SnBr4·5H2O (C2/c): calculated and measured properties

Volume
- calculated, r²SCAN+rVV10: 13.37 Å³/atom
- experiment: 13.80 Å³/atom (100 K, diffraction)